compound	space group	system	theory	result	lab value
ε-hafnium dihydride	-	-	PBEsol	C33 183.5 GPa; C44 43.56 GPa; orientationally averaged unscreened plasma frequency 4.035 eV; intraband plasma frequency ωp (E ∥ ab) 3.991 eV; intraband plasma energy for polarisation parallel to the c axis 4.122 eV; orientation-averaged ρλ product 18.81 10⁻¹⁶ Ω m²	-
TiNbMoC2	R3m	-	PBEsol	C33 444.0 GPa; C44 105.2 GPa; orientationally averaged unscreened plasma frequency 4.113 eV; intraband plasma frequency ωp (E ∥ ab) 4.121 eV; intraband plasma energy for polarisation parallel to the c axis 4.095 eV; orientation-averaged ρλ product 14.66 10⁻¹⁶ Ω m²	-
wurtzite magnesium selenide	P6₃mc, #186	-	PBEsol	C33 68.28 GPa; C44 13.75 GPa; Poisson's ratio (Hill) 0.363; polycrystalline longitudinal sound velocity 4.530 km s⁻¹; aggregate shear-wave velocity VS 2.103 km s⁻¹; Debye temperature from elastic constants 237.5 K	-
Ge2STe	R3m	+0.5% biaxial strain in the (0001) plane	rev-vdW-DF2	C33 40.94 GPa; C44 26.75 GPa; Poisson's ratio (Hill) 0.264	-
AlBNP	P3m1, #156	-	PBEsol	C33 393.5 GPa; C44 78.26 GPa; Poisson's ratio (Hill) 0.226; polycrystalline longitudinal sound velocity 10.39 km s⁻¹; aggregate shear-wave velocity VS 6.180 km s⁻¹; Debye temperature from elastic constants 904.2 K	-
beta-cristobalite silica	I-42d, #122	+0.75% (001) biaxial strain	PBEsol	C33 80.43 GPa; C44 20.93 GPa; strain energy 0.130 meV atom⁻¹; mean in-plane stress σ∥ (positive = tensile) 0.311 GPa; Poisson's ratio (Hill) 0.053; polycrystalline longitudinal sound velocity 5.330 km s⁻¹	unstrained SiO2 (P3221): Poisson's ratio 0.084 (single crystal, Hill average of measured single-crystal constants); unstrained SiO2 (quartz, P3221): longitudinal speed of sound 5760 m/s
MgZnO2	P3m1	+0.75% biaxial strain in the (0001) plane	PBEsol	C33 152.5 GPa; C44 45.45 GPa; strain energy 0.662 meV atom⁻¹; mean in-plane stress σ∥ (positive = tensile) 1.435 GPa; Poisson's ratio (Hill) 0.351; polycrystalline longitudinal sound velocity 6.576 km s⁻¹	-
KScO₂	R-3m, #166	-	PBEsol	C33 205.2 GPa; C44 47.79 GPa; Poisson's ratio (Hill) 0.240; polycrystalline longitudinal sound velocity 7.412 km s⁻¹; aggregate shear-wave velocity VS 4.332 km s⁻¹; Debye temperature from elastic constants 600.7 K	-
RhAl₃	P-6m2, #187	-	LDA	C33 243.8 GPa; C44 13.93 GPa; Poisson's ratio (Hill) 0.371; polycrystalline longitudinal sound velocity 5.523 km s⁻¹; aggregate shear-wave velocity VS 2.498 km s⁻¹; Debye temperature from elastic constants 341.1 K	-
ScAlN2	P3m1	-1.5% biaxial strain in the (0001) plane	PBEsol	C33 218.7 GPa; C44 60.51 GPa; strain energy 3.728 meV atom⁻¹; mean in-plane stress σ∥ (positive = tensile) -3.316 GPa; Poisson's ratio (Hill) 0.336; polycrystalline longitudinal sound velocity 8.705 km s⁻¹	-
TiW₃Al₂C₂	P3m1, #156	-	PBEsol	C33 342.7 GPa; C44 151.3 GPa; Poisson's ratio (Hill) 0.247; polycrystalline longitudinal sound velocity 5.732 km s⁻¹; aggregate shear-wave velocity VS 3.321 km s⁻¹; Debye temperature from elastic constants 465.7 K	-
MgCdSe2	R-3m	-	PBEsol	C33 113.1 GPa; C44 35.90 GPa; Poisson's ratio (Hill) 0.274; polycrystalline longitudinal sound velocity 4.507 km s⁻¹; aggregate shear-wave velocity VS 2.516 km s⁻¹; Debye temperature from elastic constants 300.4 K	-